Calculated properties

GaSc2F9 (P-3m1), ε_[0001] = -3.6%, uniaxial by PBEsol -> calculated minimum direct band gap 6.554 eV
ordered MgSn0.5Si0.5N2 (I-42m) by PBEsol -> directional harmonic mean hole mass ⟨1/mh*⟩⁻¹ 1.435 m_0, shear modulus (VRH average) 78.92 GPa, Hill-averaged Young's modulus 203.1 GPa, elastic stiffness coefficient c11 213.4 GPa, elastic stiffness coefficient c12 149.7 GPa
AlLu4SiNO8 (P2_1/c) by r2SCAN -> formation energy per atom -3.4 eV atom⁻¹
AlB2-type CrB2 by r2SCAN -> mean atomic volume 8 Å3/atom; vs experiment: volume 7.82 Å³/atom (diffraction)
VNb2Ta2C5 (R3m) by PBEsol -> average DOS within approximately ±0.2 eV of the Fermi level 0.383 states/eV per atom
ordered Ge0.5Sn0.5OI (P4mm) by rev-vdW-DF2 -> mean atomic volume 22 Å3/atom
ordered Hg0.375Cd0.625S0.875Se0.125 (P3m1) by BEEF-vdW (remark: doubtful: it includes the strain energy of another functional's geometry) -> formation energy per atom -0.4 eV atom⁻¹
Co5Ti3 (Cmmm) by r2SCAN (remark: doubtful: it includes the strain energy of another functional's geometry) -> formation energy per atom -0.3 eV atom⁻¹
Ga2Ru4MnMg (P4/mmm) by PET-OMat-S (machine-learned potential) -> mean atomic volume 14 Å3/atom
TaW2CN2 (P3m1) by WC (remark: doubtful: it includes the strain energy of another functional's geometry) -> formation energy per atom -0.6 eV atom⁻¹
In2Ca3O6 (I4/mmm), 3 GPa by r2SCAN -> mean atomic volume 14 Å3/atom
Sr6AsP2At3 (C2/m), C2/m order with 33% unlike pairs by r2SCAN -> relative energy vs. the C2/m ordering with 67% heteroatomic pairs 0.333 meV per atom
TiCo4Pt (F-43m) by r2SCAN (remark: doubtful) -> bulk modulus B0 208 GPa
Sn2Pd2Nd (I4/mmm), in the NdPd2Ge2 lattice by HSE06 (remark: doubtful: the cell isn't fully relaxed) -> calculated band gap 0.0 eV
PbCsH (P2_1/m), in the CsSnH lattice by HSE03 -> calculated band gap 0.8 eV
Ag3Cd (P6_3/mmc), under biaxial strain of -1.5% in the (0001) plane by MVS -> average DOS within approximately ±0.2 eV of the Fermi level 0.234 states/eV per atom
Lu5ScN6 (C2/m) by PBEsol -> formation energy per atom -1.9 eV atom⁻¹
GaMn3 (Fm-3m) by r2SCAN (remark: not the ground state) -> average DOS within approximately ±0.2 eV of the Fermi level 0.959 states/eV per atom, Fermi-surface average of vF 3.371 10⁵ m/s, DOS spin polarization near EF -60.76 %, maximum local spin moment 3.811 μB; vs experiment: GaMn3 (D0_22, I4/mmm): ordered moment 3.29 μB (for Mn, 2b site, total magnitude, tilted 21 deg from c-axis, neutron diffraction)
Sn9Si7 (P3m1), -1.5% biaxial strain in the (0001) plane by r2SCAN -> strain component in the direction normal to (0001) 0.701 %
fergusonite YNbO4 (C2/c) by HSE06 -> calculated minimum direct band gap 5.443 eV, directional harmonic mean hole mass ⟨1/mh*⟩⁻¹ 1.676 m_0; vs experiment: band gap 4.4 eV (transmittance)
GaZnAg6 (P4/mmm) by PBEsol -> elastic stiffness coefficient c33 125.3 GPa, elastic stiffness coefficient c44 53.05 GPa, νH 0.392, polycrystalline longitudinal sound velocity 3.860 km/s, shear sound speed (polycrystalline) 1.624 km/s, elastic-constant Debye temperature TD 216.2 K
AlRuBi2O6 (R-3), biaxially strained by +1.5% in the (0001) plane, cell otherwise fixed by revTPSS -> calculated band gap 0.0 eV
Pb3Si3N8 (P-6), under biaxial strain of +1.6% in the (0001) plane by PBEsol0 -> calculated minimum direct band gap 1.759 eV
Al2Fe6O (Fm-3m) by r2SCAN (remark: doubtful) -> minimum optical phonon frequency ω_min at the Γ point (imaginary modes negative) -198.3 cm-1